Computed values

With r2SCAN+D3, we obtain for CdSb (space group Pbca) a total (electronic + ionic) dielectric constant of 28.9. When it is measured, the static permittivity is 16.4.
Calculations on orthorhombic LiCuVO4 with r2SCAN, with HSE06's ε∞ yield a total (electronic + ionic) dielectric constant of 11.8. Experiment gives it a static permittivity of 7.4 (single crystal, along a, 2 K, linear background of quasi-static polarisation loops).
With HSEsol, we obtain for tellurobismuthite (Bi2Te3) a total (electronic + ionic) dielectric constant of 81.2. Experimentally, it has a static permittivity of 290 (single crystal, in the basal plane, 15 K, far-infrared reflectivity).
Calculations on Ba3NiTa2O9 (space group P-3m1) with HSEsol yield a total (electronic + ionic) dielectric constant of 24.0. When it is measured, the static permittivity is 23 (ceramic, at 7 GHz).
Calculations on BaGa2Si2O8 (space group C2/c) with GGA-PBE yield a total (electronic + ionic) dielectric constant of 8.6. As measured, BaGa2Si2O8 (phase not stated) has a static permittivity of 7.6 (ceramic, microwave frequency).
With r2SCAN+D4, we obtain for LiZnPO4 (space group Cc) a total (electronic + ionic) dielectric constant of 5.6.
Calculations on rhombohedral KIO3 with PBE0 yield a total (electronic + ionic) dielectric constant of 9.2. In experiments on KIO3 (P1), the static permittivity is 10 (293 K, at 100 kHz).
With HSE06+D3, we obtain for rock-salt EuTe (space group Fm-3m) a total (electronic + ionic) dielectric constant of 11.7. In experiments on it, the static permittivity is 6.9.
With GGA-PBEsol, we obtain for alpha-TeO2 (space group P41212) a total (electronic + ionic) dielectric constant of 26.3. In experiments on TeO2 (P41212), the static permittivity is 23.44 (paratellurite, single crystal, 300 K).
Calculations on Li2MoO4 (space group R-3) with HSE yield a total (electronic + ionic) dielectric constant of 5.3. Experimentally, it has a static permittivity of 5.61 (ceramic, microwave, cold sintered, 95.7% dense).
Calculations on Ca3ZrSi2O9 (space group P21/c) with PBE0 yield a total (electronic + ionic) dielectric constant of 11.5. Experimentally, it has a static permittivity of 10.6 (ceramic, at microwave frequency).
Calculations on BaLa2ZnO5 (space group I4/mcm) with PBE+D3 yield a total (electronic + ionic) dielectric constant of 34.0. When BaLa2ZnO5 (I4/mcm) is measured, the static permittivity is 20.3 (ceramic, microwave frequency).